PET-OMat-S (machine-learned potential) predicts that Al<sub>3</sub>Cu<sub>2</sub>CoCa<sub>3</sub>Sr<sub>3</sub> [Cm, monoclinic] (at 1 gigapascals) has a cell volume per atom of 29.5 Å3/atom.
DFT (PBEsol) predicts that MgPd2Sb [Fm-3m] has a formation energy from the elements of -0.61 eV/atom.
r2SCAN meta-GGA predicts that TiTaW2Mo4 [R-3m] has a density of states within about 0.2 eV of the Fermi energy of 0.574 states/eV per atom.
DFT (PBEsol) gives CdCuCsTe<sub>2</sub> [Cmme, orthorhombic] a lowest ω<sub>opt</sub>(Γ) (< 0 if imaginary) of -57.29 cm-1, an average ε<sub>∞</sub> of 6.564 and a long-wavelength index of refraction (isotropic average) of 2.562.
rVV10 predicts that BiSnTe<sub>3</sub> [R-3, rhombohedral] has a lowest ω<sub>opt</sub>(Γ) (< 0 if imaginary) of 26.43 cm-1.
PET-OMAD-S (machine-learned potential) gives GaAlPBi [Pmm2, orthorhombic] a Hill-averaged shear modulus G<sub>H</sub> of 23.81 GPa, a Young's modulus (Voigt–Reuss–Hill average) of 62.63 GPa, a Poisson's ratio (Voigt–Reuss–Hill average) of 0.315, a speed of sound (longitudinal, polycrystalline) of 4.006 km/s, an isotropic aggregate V<sub>S</sub> of 2.081 km/s and a Θ<sub>D</sub> (elastic) of 235.8 K.
SevenNet-l3i5 (machine-learned potential) predicts that ordered Cs<sub>1.5</sub>Rb<sub>0.5</sub>AgP [Pm, monoclinic] (remark: without LO-TO splitting) has a highest phonon wavenumber at q = 0 (without LO–TO splitting) of 283 cm-1.
DFT (PBEsol) predicts that K2ZnO2 [I4/mmm] has a long-wavelength index of refraction (isotropic average) of 1.714 and an extraordinary minus ordinary refractive index of 0.120.
DFT (PBEsol) gives γ′-Co<sub>3</sub>Ta a density of states within about 0.2 eV of the Fermi energy of 0.971 states/eV per atom and an average band velocity magnitude at E<sub>F</sub> of 2.554 10⁵ m/s.
DFT (PBEsol) predicts that VNbTaSi<sub>6</sub> [P2, monoclinic] has a density of states within about 0.2 eV of the Fermi energy of 0.431 states/eV per atom, a Hill-averaged shear modulus G<sub>H</sub> of 149.2 GPa, a Young's modulus (Voigt–Reuss–Hill average) of 354.5 GPa, a Poisson's ratio (Voigt–Reuss–Hill average) of 0.188, a speed of sound (longitudinal, polycrystalline) of 7.664 km/s and an isotropic aggregate V<sub>S</sub> of 4.752 km/s.
r2SCANh predicts that ZnKAs [P-6m2, hexagonal] has a computed minimum direct energy gap of 1.315 eV.
DFT (PBEsol) predicts that L12 CuAu<sub>3</sub> (-4.5% strain along the [111] axis, no transverse cell relaxation) has a strain energy of 24.74 meV/atom and a σ (uniaxial, tension positive) of -13.12 GPa.
r2SCAN meta-GGA predicts that Cu<sub>2</sub>LuYTe<sub>4</sub> [P2/m, monoclinic] has a formation energy from the elements of -1.03 eV/atom.
DFT-LDA gives AlZnSrBa [R3m, rhombohedral] a density of states within about 0.2 eV of the Fermi energy of 1.026 states/eV per atom and an average band velocity magnitude at E<sub>F</sub> of 2.491 10⁵ m/s.
HISS gives ordered Hf<sub>0.25</sub>Zr<sub>0.5</sub>Ti<sub>0.25</sub>O<sub>2</sub> [Pm, monoclinic] (at 1.5 gigapascals) a computed energy gap of 5.95 eV.
DFT (PBEsol) gives Ti4Ni3PtGe4 [P-43m] a cell volume per atom of 15.3 Å3/atom.
LAK gives Sn<sub>2</sub>YLa [Amm2, orthorhombic] a density of states within about 0.2 eV of the Fermi energy of 0.602 states/eV per atom and an average band velocity magnitude at E<sub>F</sub> of 4.164 10⁵ m/s.
PET-OMAD-S (machine-learned potential) predicts that In<sub>7</sub>N<sub>3</sub>As<sub>3</sub>Sb [Imm2, orthorhombic] (-2.4% strain along the [001] axis, no transverse cell relaxation) (remark: without LO-TO splitting) has a highest phonon wavenumber at q = 0 (without LO–TO splitting) of 505 cm-1.
Experimentally, unstrained TiMgO3 (R-3) has a band gap of 3.7 eV (298 K). DD-r2SCANH gives geikielite (TiMgO<sub>3</sub>) (-1.5% [0001] uniaxial strain) a computed energy gap of 5.95 eV.
TM gives Bi2ScAlO6 [R3] an average electron effective mass of 0.53 m0.
LAK predicts that Si<sub>5</sub>Sn [P3m1, trigonal] has a formation energy from the elements of 0.14 eV/atom.
In the lab, BaSi2 (orthorhombic, Pnma) shows a highest zone-centre phonon of 486 cm⁻¹ (film, Raman microscopy). DFT (PBEsol) predicts that EuGe2-type BaSi<sub>2</sub> (at 1 gigapascals) (remark: without LO-TO splitting) has a highest phonon wavenumber at q = 0 (without LO–TO splitting) of 427 cm-1.
mBEEF predicts that half-Heusler PtTiGe [F-43m, cubic] (under biaxial strain of -0.8% in the (001) plane) has a strain energy of 1.573 meV/atom and an average in-plane stress (tensile positive) of -1.761 GPa.
HSE06 hybrid DFT gives ordered In<sub>0.6</sub>Al<sub>0.4</sub>P<sub>0.4</sub>Sb<sub>0.6</sub> [R3m, rhombohedral] a cell volume per atom of 28.8 Å3/atom.